DFT results

Compound	Symmetry	Case	measured	Functional	Remark	Result
Al1 Cu1 S1 Se1	I2$_{1}$2$_{1}$2$_{1}$	(1 0 1) surface plane	-	r2SCAN+rVV10	-	electron affinity calculated with the slab's functional 3.70 eV; E$_{vac}$ − E$_{VBM}$ (slab's XC functional) 5.53 eV
Ir3 La2 Sn3 Y1	Amm2	(0 1 0) surface plane	-	GGA-PBE	-	surface formation energy 1.06 J m-2
trimethyl trithioborate (450 °C)	-	-	-	B3LYP-D3(BJ) energies with OrbMol vibrations in transition-state theory	-	log (base 10) of the selectivity factor for oxide -0.10
Hf2 Li1 Mg1 Sb2	P$\bar{4}$m2	(0 0 1) surface plane, a different cut	-	GGA-PBE	-	surface formation energy 0.62 J m-2
antiperovskite Ca$_{3}$SnO	Pm$\bar{3}$m	-	volume = 22.59 Å³/atom (diffraction)	r2SCAN+rVV10	-	atomic volume 22.1 Å³ per atom
10^19.1 cm⁻³ Ga-doped silicon grown at a temperature of 1200 °C	-	-	-	r2SCAN	-	log₁₀ of the hole density in cm⁻³ 19.10; dopant chemical potential relative to saturation -0.599 eV
Lu3 S6 Sb1	R3	-	-	r2SCAN+rVV10	-	net magnetization 0.00 μB per atom
Se in Al28Ga20N48	-	-	-	HSE (32% exact exchange)	-	excess energy over the unstrained binary constituents 11 meV per cation
TiTaMoB6	P-6m2	-	-	r2SCAN meta-GGA	-	net magnetization 0.00 μB per atom
Ruddlesden–Popper Na$_{2}$La$_{2}$Ti$_{3}$O$_{10}$	-	-	volume = 12.36 Å³/atom (diffraction)	r2SCAN meta-GGA	-	atomic volume 12.4 Å³ per atom
Ge: the Ge(001) surface with 1 Cl, 1 Ge, 1 S and 2 H added, structure d47fb9	-	-	-	r2SCAN meta-GGA	-	energy relative to the initial configuration -2.98 eV
Ce4H(NH2)3N4	Cm	-	-	r2SCAN meta-GGA	-	calculated density 5.53 g cm⁻³; energy above the convex hull of competing phases 29 meV per atom; E$_{coh}$ per atom 4.59 eV atom⁻¹
Al1 Cu1 Se1 Te1	I2$_{1}$2$_{1}$2$_{1}$	-	-	HSE06 hybrid DFT	-	calculated smallest direct gap 1.84 eV
Nb1 S2 Sn1	P$\bar{3}$m1	(0001) surface plane	-	r2SCAN meta-GGA	-	surface formation energy 0.08 J m-2
Li2SrO2	P-3m1	-	-	r2SCAN meta-GGA	-	net magnetization 0.00 μB per atom
C3 Ga1 Ti4	P6$_{3}$/mmc	-	-	r2SCAN meta-GGA	-	calculated density 5.18 g cm⁻³; energy above the convex hull of competing phases -3 meV per atom; E$_{coh}$ per atom 6.49 eV atom⁻¹; density of states at the Fermi energy 0.22 per eV per atom
C1 Ge1 Mn3	Pm$\bar{3}$m	-	-	r2SCAN meta-GGA	-	calculated density 6.48 g cm⁻³; E$_{coh}$ per atom 4.33 eV atom⁻¹; density of states at the Fermi energy 0.666 per eV per atom
+1 charge state of the defect formed by inserting 1 As, 2 N and 1 H into silicon (structure 369576)	-	-	-	r2SCAN meta-GGA	-	energy relative to the initial configuration -0.73 eV
Ru2 Sc1 Ti1	Fm$\bar{3}$m	-	-	r2SCAN+rVV10	-	E$_{form}$ -0.70 eV atom⁻¹
defect chalcopyrite HgGa$_{2}$Se$_{4}$	I$\bar{4}$	-	-	optB86b-vdW	-	E$_{form}$ -0.47 eV atom⁻¹
TaC-gated AlN/GaN under −2% strain with a 12 ML barrier and In incorporated in channel monolayer 2	-	-	-	PBE	planes in order from the GaN	sheet carrier density n$_{s}$ 21.2 10¹²/cm²; average potential barrier height 2.12 eV; smallest buckling of any nitride plane 0.60 Å; depth of the confined electron gas 3.79 Å; subband spacing 1.01 eV
Pt1 Si1 Y1	Pnma	-	-	r2SCAN meta-GGA	-	E$_{form}$ -1.28 eV atom⁻¹
Cd(IO3)2	C2/c	-	-	r2SCAN+rVV10	-	calculated bandgap 2.99 eV
Ac1 Al6 Ba1	P4/nmm	-	-	r2SCAN meta-GGA	-	E$_{form}$ -0.31 eV atom⁻¹